1. Ta6V2Pd (Immm), +0.5% uniaxial strain along [010]: PBEsol DOS within ~0.2 eV of E_F 0.870 states/eV per atom, strain-induced change in total energy 0.277 meV atom⁻¹, longitudinal stress in uniaxial tension (+) or compression (−) 0.996 GPa
2. B3In3N4P2 (P3m1): rev-vdW-DF2 DOS within ~0.4 eV of E_F 0.147 states/eV per atom
3. AsCo2Ni9 (P4/mmm): v2-sregTM DOS within ~0.4 eV of E_F 1.064 states/eV per atom, spin polarization P close to the Fermi level -60.84 %, maximum local spin moment 1.859 μB
4. BiNiPZr2 (P6_3/mmc): PBEsol+DMFT theoretical energy gap 0.00 eV
5. BaIO6Rh (P312): HSE06 (remark: doubtful: two programs disagree under PBEsol) unit-cell parameter a 5.207 angstrom, average nearest-neighbor distance ⟨d_NN⟩ 1.988 angstrom
6. Ni3Fe (I4/mmm): PBEsol net spin moment 1.13 μB per atom [observed: Fe0.25Ni0.75 (Pm-3m): saturation moment per atom = 1.22 μB (single crystal, 300 K, atomically ordered, volume magnetization)]
7. Heusler Ag2GdIn, +4.5% shear deformation between [110] and [001]: HISS theoretical energy gap 0.00 eV
8. GeTe2 (P41212): HSE06 theoretical E_g (direct) 1.759 eV, harmonic average of the effective mass of holes over crystal directions 0.457 m0
9. Cd2O8SnTi2 (C2/m): r²SCAN harmonic average of the effective mass of holes over crystal directions 1.433 m0
10. Al2B2Os (P4/mbm), at the lattice parameters of FeAl2B2: MGGAC DOS within ~0.2 eV of E_F 0.187 states/eV per atom
11. SrNbF6 (Fm-3m): PBEsol (remark: doubtful: the average over energy may be far from the value at the Fermi level itself, and can even change the other way) DOS within ~0.2 eV of E_F 1.751 states/eV per atom
12. Al5GaInP7 (R3m): r²SCAN Voigt–Reuss–Hill shear modulus 48.97 GPa, Hill Young's modulus E_H 123.5 GPa, elastic modulus C11 160.3 GPa, elastic modulus C12 53.45 GPa, elastic modulus C13 43.88 GPa
13. AuNiF6 (R-3): r2SCAN+rVV10 net spin moment 0.12 μB per atom
14. LiSbO3 (R-3c): PBEsol+U volume 10.5 A^3/atom [observed: LiSbO3 (Pnna): volume = 10.78 Å³/atom (diffraction)]
15. MgPd2Zn (Pm-3m): HSE06 (remark: doubtful: it includes the strain energy of another functional's geometry) E_form -0.80 eV/atom
16. Ag3F2S (Immm): PBEsol DOS within ~0.2 eV of E_F 0.282 states/eV per atom